DFT results

monoclinic titanium iridium silicide (Ti2IrSi2) (C2/m), (0 1 0) slab, 7.7 Å film by HSE → density of states within about 0.2 eV of the Fermi energy 0.486 states/eV per atom
RhPdBi4 (P4/mmm), (101) surface, 3.9 Å film by r²SCAN → work function φ 4.28 eV
orthorhombic In3AsSSe2 (Pmn21) by HSE → electron effective mass 0.15 mₑ
rhombohedral intermetallic LaFe (R-3m) by MACE-MPA-0 (machine-learned potential) → ΔE_f 0.02 eV atom⁻¹
hexagonal intermetallic TiAl2 (P63/mmc), Mn_Ti, 1 in 12 by r²SCAN → substitutional energy 1.21 eV
rhombohedral intermetallic Ta2Mo3 (R-3m), V_Ta⁰, 35-atom cell, Ta-rich by r2SCAN+SOC (remark: doubtful: it includes the strain energy of another functional's geometry) → defect formation enthalpy ΔH_f 4.74 eV
monoclinic intermetallic La3Co2Ni4 (C2/m), Ba_La (site 2 of 2), 1 in 9 by PET-OMat-S (machine-learned potential) → substitutional energy 1.61 eV
WMo2Ru5 (Fmm2) by r²SCAN → density of states within about 0.4 eV of the Fermi energy 0.801 states/eV per atom
TaSn3S2Se6 (P3m1), neutral Se vacancy (site 1 of 6), 48-atom cell by TM (remark: doubtful: the average over energy may be far from the value at the Fermi level itself, and can even change the other way) → density of states within about 0.4 eV of the Fermi energy 0.163 states/eV per atom
CsZnInP2 (C2/m), (100) surface, 13.3 Å film by r2SCAN+D3(BJ)-ATM → theoretical E_gap 0.92 eV
orthorhombic titanium vanadium germanide (TiVGe) (Pnma) by GGA-PBEsol → mean atomic volume 14.6 Å^3/atom
rhombohedral strontium zinc oxide (SrZnO2) (R-3m), (11-20) slab, 5.7 Å film by HSE → theoretical direct band gap 3.692 eV [expt.: SrZnO2 (Pnma): band gap 3.95 eV (nanostructure, optical absorption edge)]
monoclinic intermetallic Pt6Cu5Al (C2/m), Mn_Cu (site 3 of 3), 1 in 15 by r²SCAN → a-axis length 3.951 Å, lattice constant b 11.83 Å, lattice parameter c 6.990 Å, doped-site bond distance d_avg, averaged over the 12 nearest neighbours 2.694 Å, atomic volume change ΔΩ/Ω_0 0.530 %
InCrGaF6 (C2), neutral H interstitial, 27-atom cell, from the pure elements by GGA-PBEsol → defect formation enthalpy ΔH_f 0.22 eV
Mg6ZnGa (C2/m), neutral C interstitial, 32-atom cell, from the pure elements by HSE (remark: doubtful: it includes the strain energy of another functional's geometry) → defect formation enthalpy ΔH_f 0.84 eV
KB2SbO6 (R-3), Ti substituting for Sb, 1 in 4 by r2SCAN+D3(BJ)-ATM → net spin magnetization integrated over the cell 1 μ_B, highest spin moment of any atom 0.091 μ_B
ThCr2Si2-type Fe2HoSi2, (1 0 0) slab, 3.9 Å film by PBEsol+DMFT → largest paramagnetic-state d-shell local moment at long times 1.106 μ_B, max. d-shell μ_inst 1.990 μ_B, quasi-particle mass in units of the bare band mass 2.554
tetragonal intermetallic MgAu2Bi (P4/mmm) by HSE → theoretical E_gap 0.00 eV
Al8Si (I4/mmm) by HSE12 (remark: doubtful) → density of states within about 0.2 eV of the Fermi energy 0.351 states/eV per atom
Ca8Rh (Fm-3m), (111) surface, 12.7 Å film by HISS → theoretical E_gap 0.00 eV
cubic intermetallic ScPt7 (Fm-3m) by r2SCAN+SOC → density of states within about 0.4 eV of the Fermi energy 0.897 states/eV per atom
Ba2Ag2S2Se (C2/m) by GGA-PBEsol → bulk modulus 45 GPa
rock-salt HfC (Fm-3m), Bi substituting for Hf, 1 in 16 by rev-vdW-DF2 → density of states within about 0.4 eV of the Fermi energy 0.227 states/eV per atom
tetragonal intermetallic Ti3MoNi2 (P4/mmm) by r²SCAN → density of states within about 0.4 eV of the Fermi energy 1.024 states/eV per atom
scandium indium sulfide (ScInS3), V_Sc⁰ in a sheet, 20-atom cell by GGA-PBEsol → net spin magnetization integrated over the cell 1 μ_B
monoclinic HgCdBaCs2S4 (Cm) by SCAN0 (remark: doubtful: it includes the strain energy of another functional's geometry) → Cs2BaCd2S4–Cs2BaHg2S4 mixing energy (C2/m endmembers as reference) -1.265 meV/atom
tetragonal RhCaAsF (P4/nmm), V_As⁰, 32-atom cell, from the pure elements by HSE (remark: doubtful: it includes the strain energy of another functional's geometry) → defect formation enthalpy ΔH_f 1.36 eV
tetragonal lanthanum iron cobalt boride (LaFeCoB2) (I-4m2) by optB88-vdW (remark: doubtful: the average over energy may be far from the value at the Fermi level itself, and can even change the other way) → density of states within about 0.4 eV of the Fermi energy 0.610 states/eV per atom
TaNiSi (R-3m), (10-11) surface, 9.9 Å film by MS-PBEl → density of states within about 0.2 eV of the Fermi energy 0.686 states/eV per atom
monoclinic intermetallic Sr3Cu4Al2 (C2/m), Ba_Sr (15-fold site), 1 in 9 by r2SCAN+SOC → density of states within about 0.4 eV of the Fermi energy 0.482 states/eV per atom
HfTaS2Se2 (Cm), sheet, 1 layer by rVV10 → ΔE_f -1.09 eV atom⁻¹
rhombohedral GaIn3PSb3 (R3m) by MACE-MPA-0 (machine-learned potential) → Voigt–Reuss–Hill shear modulus 20.12 GPa, VRH-averaged elastic modulus E 52.75 GPa, c11 79.94 GPa, c12 32.99 GPa, c13 26.97 GPa, c33 85.07 GPa